r2SCAN+rVV10 gives a film of rhombohedral Ti5Al2C3(0001) on cubic InSb(111)A a shortest interfacial contact distance of 2.83 Å and an interface dipole potential step ΔV of 0.425 eV.
r2SCAN+rVV10 gives a film of tetragonal Mo2B(211) on cubic GeTe(100) (remark: this method failed a lab check: work of separation) a W_sep of 2.55 J/m^2.
r2SCAN+rVV10 gives a film of hexagonal Mg(0001) on D8m W5Si3(101) a W_sep of 2.39 J/m^2, a shortest interfacial contact distance of 2.62 Å and a work function of the film minus that of the substrate of -0.886 eV.
r2SCAN+rVV10 gives a film of rhombohedral KPrO2(0001) on cubic SrF2(111) a W_sep of 0.167 J/m^2, a shortest interfacial contact distance of 2.83 Å and an interface dipole potential step ΔV of -0.0323 eV.
DFT (r2SCAN) gives L10 titanium aluminide an enthalpy of formation of -0.45 eV atom⁻¹. Experimentally, it has a formation enthalpy of -72.7 kJ/mol, or -0.377 eV per atom.
r2SCAN+rVV10 gives Pm-3m Ni3Ge(110) on Pnma SrZrO3(001) a shortest interfacial contact distance of 1.89 Å and an interface dipole potential step ΔV of 1.54 eV.
HSE06 with spin–orbit coupling gives Ge/Si0.46875Ge0.53125 on Si0.3125Ge0.6875(001) a CBO (second layer relative to the first layer) of -0.251 eV, a VBO (first layer relative to the second layer) of 0.424 eV, a calculated energy gap of the first layer of 0.699 eV and a calculated energy gap of the second layer of 0.872 eV.
r2SCAN+rVV10 gives a film of rhombohedral MgCN2(01-12) on hexagonal MoSe2(0001) a W_sep of 0.337 J/m^2, a shortest interfacial contact distance of 3.25 Å and an interface dipole potential step ΔV of -0.0170 eV.